| formula | expt. | theory | calculated lowest direct band-gap energy E_dir [eV] |
|---|---|---|---|
| chalcopyrite MgSiAs2 | band gap 1.83 eV | HSE06@PBE | 1.749 |